DFT results

When Au1 Br4 Cl2 Cs2 Cu1 [I4/mmm] (under uniaxial strain of -2% in the [100] direction) is calculated with r2SCAN meta-GGA (remark: doubtful), the directional harmonic mean hole mass ⟨1/m_h*⟩⁻¹ is 0.305 m_e.

We ran r²SCAN+rVV10 on Ge2 Sb4 Se1 Te7 [Pm] (sheared by +2.25% between the [010] and [001] axes) and found that its average nearest-neighbor distance is 2.943 Å, its smallest first-neighbour distance of germanium is 2.811 Å and its maximum distance from Ge to its first-shell neighbors is 2.816 Å.

We ran DFT-LDA on O8 Ta1 Ti2 Zr1 [P422] (remark: doubtful: it includes the strain energy of another functional's geometry) and found that its ΔE_f is -3.4 eV/atom.

We ran DFT (PBEsol) on Ca1 Fe2 Si2 [I4/mmm] and found that its net spin moment is 0.3 Bohr magnetons per atom.

We ran rSCAN on F3 Sb1 [P6_3/mmc] (remark: doubtful) and found that its directional harmonic mean hole mass ⟨1/m_h*⟩⁻¹ is 1.817 m_e.

We ran HSEsol on C1 Se2 [P4_2/mnm] (sheared by +1.5% between the [110] and [001] axes) and found that its computed band gap is 3.2 eV.

We ran HSE06 hybrid DFT on LuPO4 [P4/nbm] and found that its computed band gap is 6.5 eV. In the lab, LuPO4 (I41/amd) shows an optical gap of 8.6 eV (host exciton creation energy).

We ran HSE06 hybrid DFT on Ba7In3O2 [Cmmm] and found that its mean density of states in a window of roughly ±0.4 eV centred on E_F is 0.525 states/eV per atom.

We ran rev-vdW-DF2 on P1 Te1 [Cmcm] (remark: doubtful: two programs disagree under rev-vdW-DF2) and found that its ΔE_f is 0.4 eV/atom.

When C34H44 [P-1] (at p = 1 GPa) is calculated with r²SCAN+D3(BJ), the volume per atom is 8 Å³ per atom. When C34H44 (P-1) at ambient pressure is measured, the volume is 8.63 Å³/atom (223 K, diffraction).

We ran DFT (PBEsol) on Al1 Na1 Se4 Ti1 [I-4] and found that its bulk modulus B is 15 GPa.

When Ti1 V4 W1 [F-43m] is calculated with DFT (PBEsol), the minimum optical phonon frequency ω_min at the Γ point (imaginary modes negative) is 158.9 cm⁻¹.

When Al1 Pb1 Zn1 Zr1 [Pmmm] (-2.4% (001) biaxial strain, out-of-plane dimension fixed) is calculated with r2SCAN meta-GGA, the average nearest-neighbor distance is 2.889 Å, the smallest first-neighbour distance of lead is 2.889 Å and the maximum distance from Pb to its first-shell neighbors is 3.034 Å.

When a sheet of TiCl3 (+1% uniaxial strain along a shortest lattice vector) is calculated with WC, the workfunction is 5.1 eV.

When Ag1 Au3 Mg2 Zn10 [Cm] is calculated with HSE06 hybrid DFT, the mean density of states in a window of roughly ±0.4 eV centred on E_F is 0.234 states/eV per atom.

When Au8 Fe3 [C2/m] (lattice fixed to that of Fe3Pd8) is calculated with HSE06 hybrid DFT, the computed band gap is 0.0 eV.

We ran r2SCAN meta-GGA on As2 Bi3 Sb1 Y6 [C2/m] (at p = 1 GPa) and found that its volume per atom is 28 Å³ per atom.

We ran HSE06 hybrid DFT on Ag1 Cu4 Ga1 [Cmmm] (lattice fixed to that of Au4AgGa) and found that its computed band gap is 0.0 eV.

We ran BEEF-vdW on Pt1 Ta1 [Pmma] and found that its computed band gap is 0.0 eV. When Pt1 Ta1 (phase not stated) is measured, the band gap is 0 eV (a metal, no gap).

We ran r²SCAN+D3(BJ) on Br4 Ge1 La4 Si1 [P2/m] (sheared by +2.4% between the [100] and [010] axes) (remark: doubtful) and found that its m_e* is 0.41 m_e.

We ran evGW@r²SCAN on Ag1 In2 Na1 S4 [I-42m] and found that its computed min. direct gap is 2.422 eV.

When Ba2 Cd1 O6 Se1 [Fm-3m] is calculated with r2SCAN meta-GGA, the ΔE_f is -2.0 eV/atom.

When Ni1 Pt2 [Cmcm] (lattice fixed to that of Ir2Ni) is calculated with BLYP, the mean density of states in a window of roughly ±0.2 eV centred on E_F is 1.433 states/eV per atom, the DOS spin polarization near E_F is -40.40 % and the maximum site-projected spin moment is 0.663 μB.

We ran rVV10 on CH3F2NOS [P-1] (at p = 2 GPa) (remark: without LO-TO splitting) and found that its maximum zone-center phonon frequency (no LO-TO splitting) is 3094 cm⁻¹.